Simulation summary

compound & symmetry & measured & functional & E$_{f}$ [eV atom⁻¹] \\
\hline
tetragonal hafnium trialuminide (HfAl$_{3}$) & P4/mmm & HfAl3 (I4/mmm): formation enthalpy = -148 kJ/mol (give or take 0.021, at 300 K, by direct drop calorimetry) & r2SCAN & -0.43 \\
PtZn4 & Cm & - & r2SCAN & -0.35 \\
trigonal AgSnSbSe$_{3}$ & P3m1 & - & r2SCAN+rVV10 & -0.28 \\
AgGa3 & Pm-3m & - & r2SCAN+rVV10 & 0.14 \\
tetragonal Sr$_{2}$GaNbO$_{6}$ & I4/m & - & r2SCAN & -2.98 \\
Hf3B3N & R-3m & - & r2SCAN & -1.24 \\
Al4GeSiTe2 & Cm & - & r2SCAN+rVV10 & -0.21 \\
orthorhombic CsDySb$_{2}$Te$_{5}$ & Pnma & - & r2SCAN+rVV10 & -0.80 \\
tetragonal ThBiSb & P4/nmm & - & r2SCAN+rVV10 & -0.84 \\
HfMo & Pm-3m & - & r2SCAN & 0.06 \\
rhombohedral Zn$_{3}$Al & R$\bar{3}$m & - & r2SCAN & 0.02 \\
TaWN & P4/nmm & - & r2SCAN & -0.83 \\